r2SCAN run on auricupride (AuCu3) finished: density of states within about 0.2 eV of the Fermi level = 0.277 states/eV per atom, shear modulus (Hill average) = 54.78 GPa, Young's modulus (Hill average) = 147.8 GPa, elastic constant C11 = 209.5 GPa, elastic constant C12 = 140.3 GPa, elastic constant C44 = 74.60 GPa [expt.: C11 = 190.7 GPa (fcc, single crystal, ordered), C12 = 138.3 GPa (single crystal), C44 = 66.3 GPa (single crystal); AuCu3 (fcc, Fm-3m): Young's modulus = 114.74 GPa (polycrystal)]
LDA run on N2 Ti1 W1 (No. 166) finished: density of states within about 0.2 eV of the Fermi level = 0.537 states/eV per atom, mean Fermi velocity = 6.007 10⁵ m/s
PW91 run on Ca1 Pb1 Pt2 Zr1 (No. 65), under 2 GPa pressure (remark: doubtful: the k-mesh, or the interpolation on it, may be too coarse) finished: density of states within about 0.2 eV of the Fermi level = 0.494 states/eV per atom
PBE run on cobalt (Co) (No. 225) finished: density of states within about 0.2 eV of the Fermi level = 1.128 states/eV per atom, mean Fermi velocity = 3.822 10⁵ m/s, spin polarisation near the Fermi level = -73.61 %, largest spin moment on one atom = 1.685 μB, shear modulus (Hill average) = 99.38 GPa, Young's modulus (Hill average) = 259.5 GPa [expt.: Young's modulus = 199.7 GPa (β (fcc), 298 K); Co (P63/mmc): shear modulus = 75 GPa; Co (cubic close-packed (fcc), nanocrystalline, Fm-3m): ordered moment = 1.8 μB (film, 21.6 nm, for Co, 300 K, SQUID magnetometry)]
PBEsol run on Cr3Si-type V3Pt finished: density of states within about 0.2 eV of the Fermi level = 1.345 states/eV per atom
rSCAN run on Al5 Ti3 (No. 47), biaxial ε_∥ = +3%, (001) plane finished: density of states within about 0.2 eV of the Fermi level = 0.548 states/eV per atom
SCAN run on Co2OS (R3m) finished: density of states within about 0.2 eV of the Fermi level = 0.330 states/eV per atom, mean Fermi velocity = 1.670 10⁵ m/s, largest spin moment on one atom = 2.318 μB
PBE run on Al1 Fe2 Ir1 (No. 123), in the Fe2CoAl lattice finished: density of states within about 0.2 eV of the Fermi level = 0.927 states/eV per atom, mean Fermi velocity = 2.719 10⁵ m/s
PBEsol run on Hf1 Rh1 Si1 (No. 189), in the HfRhGe lattice finished: density of states within about 0.2 eV of the Fermi level = 0.660 states/eV per atom
r2SCAN run on Ag1 Al1 (No. 166), initialized in the R-3m phase finished: density of states within about 0.2 eV of the Fermi level = 0.252 states/eV per atom, energy relative to the Cmmm structure = -67.24 meV/atom
rVV10 run on As1 In3 N2 (No. 156) finished: density of states within about 0.2 eV of the Fermi level = 0.171 states/eV per atom
PBEsol run on SrMnO3 (Pm-3m) (remark: not the ground state; doubtful) finished: density of states within about 0.2 eV of the Fermi level = 0.282 states/eV per atom, spin polarisation near the Fermi level = 97.42 %
WC run on Li2SeO (P63mc), on the lattice of Li2SO finished: density of states within about 0.2 eV of the Fermi level = 0.225 states/eV per atom
PBE run on Fe1 Ni1 Pd1 Pt1 (No. 47), under 16 GPa pressure finished: density of states within about 0.2 eV of the Fermi level = 0.858 states/eV per atom, mean Fermi velocity = 3.063 10⁵ m/s, spin polarisation near the Fermi level = -58.23 %, largest spin moment on one atom = 3.084 μB
r²SCAN+rVV10 run on Ir2 Ni1 Pt1 Si4 (No. 38), biaxial ε_∥ = -3.6%, (010) plane finished: density of states within about 0.2 eV of the Fermi level = 0.377 states/eV per atom
AM05 run on Ge1 Si1 W1 (No. 8), +3% strain along [010], no Poisson relaxation finished: density of states within about 0.2 eV of the Fermi level = 0.153 states/eV per atom